| Formula | Symmetry | System | Theory | Remark | Result | experiment |
|---|---|---|---|---|---|---|
| hexagonal Zr5CuSn3 | P6_3/mcm | +1.5% axial strain in the [0001] direction | PET-OMat-S (machine-learned potential) | - | volume 21.5 Å³/atom | - |
| trigonal HfTiTa2Nb2C6 | P3m1 | +1.2% axial strain in the [0001] direction | DFT-LDA | - | density of states within about 0.4 eV of the Fermi level 0.306 states/eV per atom; energy relative to the unstrained cell 2.299 meV/atom; uniaxial stress, positive in tension 5.627 GPa | - |
| rock-salt TaC | - | - | AM05 | - | density of states within about 0.2 eV of the Fermi level 0.315 states/eV per atom; mean Fermi velocity 9.597 10⁵ m/s | - |
| monoclinic BaSnS2 | P2_1/c | +2% axial strain in the [010] direction | GGA-PBEsol | - | electron effective mass 0.62 m_e | - |
| orthorhombic EuInO2Cl | Cmcm | - | PBE+U | - | largest spin moment on one atom 6.740 μB | - |
| δ′-NbN | P63/mmc | +3% uniaxial strain along [0001] | rVV10 | without LO-TO splitting | highest zone-center phonon 596 cm-1 | - |
| rhombohedral Ga8P5As2Sb | R3m | cell parameters taken from In8P5As2Sb | GGA-PBEsol | - | mean distance to the nearest neighbour 2.552 Å; mean distance from the Ga site to its 4 nearest neighbours 2.603 Å | - |
| monoclinic InGaAl2As2Sb2 | Pm | (001) plane strained biaxially by -2.4% | r2SCAN meta-GGA | - | volume 26.5 Å³/atom | - |
| HfTiBr5Cl3 | P1 | +3% biaxial strain in the (001) plane | PBE+D3(BJ) | - | energy relative to the unstrained cell 3.678 meV/atom; mean in-plane stress, positive in tension 0.715 GPa | - |
| orthorhombic Hf3CoNi2P3 | Amm2 | - | PET-OMat-S (machine-learned potential) | - | lowest optical phonon at the zone centre (negative if imaginary) 100.1 cm⁻¹ | - |
| tetragonal TlInBi2 | P4/mmm | - | SevenNet-0 (machine-learned potential) | - | volume 31.5 Å³/atom | - |
| monoclinic SiGe2P4 | P2_1/m | - | GGA-PBEsol | - | mean distance from the P site to its 3 nearest neighbours 2.320 Å | - |
| tetragonal ZrAl3 | - | (001) plane strained biaxially by -2% | SevenNet-l3i5 (machine-learned potential) | - | energy relative to the unstrained cell 7.334 meV/atom; mean in-plane stress, positive in tension -3.555 GPa | - |
| PdNi3Ge4 | Pm | -2.25% uniaxial strain along [001] | GGA-PBEsol | - | longest distance from Pd to its first shell of neighbours 2.834 Å; mean transverse strain 0.765 % | - |
| In2AlGaMg2O8 | Pm | +3% uniaxial strain along [001], other dimensions held | GGA-PBE | - | energy relative to the unstrained cell 7.044 meV/atom; uniaxial stress, positive in tension 6.591 GPa | - |
| cubic double perovskite Ba2CaMoO6 | - | - | r2SCAN meta-GGA | - | formation energy -2.97 eV/atom | - |
| orthorhombic KYTi2O6 | Amm2 | - | SevenNet-l3i5 (machine-learned potential) | - | lowest optical phonon at the zone centre (negative if imaginary) -89.30 cm⁻¹ | - |
| Ge2SiC | Pmm2 | -1% uniaxial strain along [010] | GGA-PBE | - | volume 16.3 Å³/atom | - |
| natrite (Na2CO3) | - | - | GGA-PBEsol | - | lowest optical phonon at the zone centre (negative if imaginary) -72.25 cm⁻¹; mean electronic relative permittivity 2.376; long-wavelength refractive index (mean over directions) 1.542 | refractive index 1.535 (powder) |
| tetragonal Ag4OI2 | I4/mmm | - | SevenNet-l3i5 (machine-learned potential) | - | volume 23.0 Å³/atom | - |
| rhombohedral ordered Ge0.25Si0.75 | R3m | biaxially strained by +2.4% in the (0001) plane, cell otherwise fixed | MACE-MPA-0 (machine-learned potential) | - | lowest optical phonon at the zone centre (negative if imaginary) 109.7 cm⁻¹ | - |
| tetragonal LiPb2LaTi4O12 | I4/mmm | - | r²SCAN0 | - | calculated band gap 4.32 eV | - |
| cubic Na6MnCl8 | Fm-3m | +3% axial strain in the [110] direction | MACE-MPA-0 (machine-learned potential) | - | energy relative to the unstrained cell 1.817 meV/atom; uniaxial stress, positive in tension 0.786 GPa | - |
| 2H-WSe2 | - | shear strain of +1.5% between the [1-100] and [0001] directions | DFT-LDA | - | hole mass (harmonic mean over directions) 0.837 m_e | WSe2 (monolayer, P63/mmc): hole mass 0.45 m_e (monolayer, temperature dependence of Shubnikov-de Haas oscillation amplitude) |
| 6H-SiC | P6_3mc | - | WC | - | calculated band gap 1.93 eV | band gap 3.03 eV (6H) |
| orthorhombic GaAl2N3 | C222 | (100) plane strained biaxially by +2% | GGA-PBEsol | - | hole mass (harmonic mean over directions) 0.571 m_e; energy relative to the unstrained cell 6.658 meV/atom; mean in-plane stress, positive in tension 4.902 GPa | - |
| orthorhombic Cr2SbBr2I | Pmm2 | - | rev-vdW-DF2 | - | density of states within about 0.2 eV of the Fermi level 0.493 states/eV per atom; spin polarisation near the Fermi level 82.23 %; largest spin moment on one atom 3.369 μB | - |
| tetragonal Fe4Co3Ni | I4/mmm | - | r2SCAN meta-GGA | - | magnetic moment 2.31 μB/atom | - |
| trigonal Cu2InAlO4 | P-3m1 | - | GGA-PBEsol | - | volume 11.7 Å³/atom | - |
| monoclinic ordered WGe0.5Si1.5 | C2/m | uniaxially strained by +1.5% along [100], zero transverse strain | GGA-PBEsol | - | calculated band gap 0.00 eV | - |
| hexagonal NbW4C5 | P-6m2 | - | r2SCAN meta-GGA | doubtful: it includes the strain energy of another functional's geometry | formation energy -0.22 eV/atom | - |
| GaAl3B2N6 | P3m1 | at 12 GPa | SCAN | - | volume 8.7 Å³/atom | - |